DFT results

crystal; space group; system; theory; volume [Å³ per atom]; experiment
orthorhombic strontium zirconate; Pnma, No. 62; -; PBEsol; 13.7; volume 13.79 Å³/atom (diffraction)
SrZn2O3; Pmn21, No. 31; -; r2SCAN; 13.8; -
ZnAl2GeN4; Pc, No. 7; -; r2SCAN; 10.9; -
Pd3Au5; P-4m2, No. 115; -; r2SCAN; 16.5; -
CsZnP; P4/nmm, No. 129; -; r2SCAN; 26.9; -
chrome carbide; Cmcm, No. 63; -; PBEsol; 8.7; Cr3C2 (Pnma): volume 9.02 Å³/atom (diffraction)
SrPt4As6; C2/c, No. 15; -; r2SCAN; 19.8; -
CaLaMgTaO6; Pc, No. 7; -; r2SCAN+rVV10; 12.2; -
Au3In20NbSe32; Cm; -; r2SCAN+rVV10; 28.4; -
RhPSe; P213, No. 198; -; r2SCAN; 16.5; -
berdesinskiite (TiV2O5); -; -; r2SCAN+U; 10.5; -
V15AuC8; Cm, No. 8; -; r2SCAN; 11.0; -
Zn3BeSe4; I-42m, No. 121; -; LDA; 20.1; -
HgSnBi2; I-42d, No. 122; -; r2SCAN+rVV10; 37.8; -
CaPt5As; P4/mmm, No. 123; -; r2SCAN; 16.8; -
α-potassium lutetium tungstate; -; -; r2SCAN; 12.8; volume 12.85 Å³/atom (293 K, diffraction)
Mg3Rh2Cd3; R3m, No. 160; -; r2SCAN; 17.3; -
zincospiroffite (Zn2Te3O8); -; -; r2SCAN; 14.8; volume 14.82 Å³/atom (diffraction)
K3Na8Fe(NO3)2(SO4)6·6H2O; R-3, No. 148; -; r2SCAN+U+rVV10; 12.1; volume 12.60 Å³/atom (diffraction)
Dy2O2(CO3); Cmcm, No. 63; -; r2SCAN; 12.0; -
V5C4; C2/m, No. 12; -; r2SCAN; 9.8; -
Ta4CN; P-3m1; -; r2SCAN; 13.6; -
In8As7N; F-43m, No. 216; -; r2SCAN+rVV10; 26.2; -
Si31O60(AsO4); C2; -; r2SCAN; 14.4; -
Sr3PbMgO6; R-3c, No. 167; spin-unpolarized; r2SCAN; 14.2; -
AgZn2AlSe4; I-42m; -; r2SCAN+rVV10; 23.4; -
CaSnSe2; P4/mmm, No. 123; -; r2SCAN+rVV10; 26.4; -
β-HfB2O5; -; -; r2SCAN; 8.5; -
cubic dinitrogen tetroxide; Im-3, No. 204; -; r2SCAN+rVV10; 12.2; volume 12.94 Å³/atom (100 K, diffraction)
RuAsTe; P21/c, No. 14; -; r2SCAN+rVV10; 19.7; -
Zr3Zn3N; Fd-3m, No. 227; -; r2SCAN+rVV10; 15.6; -
Ni6AlSi; Fm-3m; -; r2SCAN; 10.7; -